DFT-PBE gives YNi2Si2 [I4/mmm] an atomic volume of 15.1 Å³/atom. In experiments on it, the volume is 14.97 Å³/atom (diffraction).